DFT results

We ran DFT (r2SCAN) on Co₂NiSi₆ in #164 (at 16 GPa) and found that its volume change is -6.842 %.
We ran DFT-PBE on zinc blende InP in #216 (-1% uniaxial strain along [110]) and found that its theoretical density is 4.599 g/cm^3, its mean nearest-neighbour (NN) spacing is 2.573 angstrom, its shortest In–neighbor distance in the first coordination shell is 2.573 angstrom, its d_max from In to its first coordination shell is 2.579 angstrom and its ⟨ε_⊥⟩ is 0.264 %. Experimentally, unstrained InP (zincblende, F-43m) has a density of 4.78 g/cm³.
When half-Heusler LuPtBi in F-43m is calculated with DFT-PBE, the N(E) within ~0.2 eV of E_F is 0.075 states/eV per atom.
When CsGeI₂Br in #47 (at 2 GPa) is calculated with LDA (VWN), the calculated minimum direct energy gap is 1.668 eV.
When tetragonal perovskite PbTiO₃ is calculated with DFT (r2SCAN), the E_f is -2.55 eV atom⁻¹. Experimentally, PbTiO3 (P4mm) has a formation enthalpy of -1198.7 kJ/mol, or -2.4847 eV/atom (macedonite, 298.15 K).
When SnZnSi₂O₆ in #15 (+2.25% biaxial strain in the (100) plane) is calculated with DFT (r2SCAN), the calculated electronic band gap is 3.55 eV.
When ordered Sn₀.₅Si₀.₅O₂ in #4 is calculated with DFT-PBE, the effective mass of electrons is 0.59 m_0.
We ran DFT-PBE on AlF3 in Pm-3m and found that its average volume per atom is 12.2 A^3/atom. As measured, AlF3 (R-3c) has a volume of 10.90 Å³/atom (diffraction).